First-principles data

Formula, Symmetry, System, Theory, Result, expt.
C5 Ge2 Si3, "P3m1, trigonal", -, optB88-vdW, heat of formation 0.03 eV atom⁻¹, -
zinc-blende ZnS, F-43m, +0.75% biaxial strain in the (110) plane, PBEsol, ε_s 9.1, "unstrained ZnS (F-43m): static permittivity 8.9 (300 K, oscillator fit to infrared reflectivity)"